DFT results

Compound & Space group & System & experiment & Functional & Remark & Result \\
\hline
cubic Laves phase ZrIr2 & - & - & band gap = 0 eV (a metal, no gap) & HSE06 & - & calculated band gap 0.0 eV \\
F6 Ti1 Zn1 & Fm-3m & Zn_Ti^{×}, 32-atom supercell, elemental reference states & - & SevenNet-l3i5 (machine-learned potential) & - & formation energy 10.5 eV \\
Al2 Mg1 Pd1 Pt2 Zr3 & Amm2 & (010) slab, film 12.4 angstroms in thickness & - & r2SCAN & - & work function 3.9 eV \\
Ag1 Au1 Mg2 & P4/mmm & Au_Ag^{×}, 32-atom host supercell & - & PBEsol & - & density of states within about 0.4 eV of the Fermi level 0.281 states/eV per atom \\
Ga2 La1 Pd1 Rh1 & I-4m2 & Li_Pd, 1 in every 5 substituted & - & r2SCAN+SOC & doubtful: it includes the strain energy of another functional's geometry & substitution energy 1.2 eV \\
As1 K2 Li4 Sb1 & Pmm2 & - & - & DD-PBE0 & - & calculated widest gap near the Fermi level 1.551 eV; calculated gap between filled and empty levels 1.551 eV \\
RhPdAs & - & (100) film, about 8 Å thick (on the ordered crystal's own axes) & - & r2SCAN & - & density of states within about 0.2 eV of the Fermi level 0.489 states/eV per atom \\
La5Ir2Zn5 & C2/m & (100) surface, 5.7 Å film & - & HSE06 & - & calculated band gap 0.0 eV \\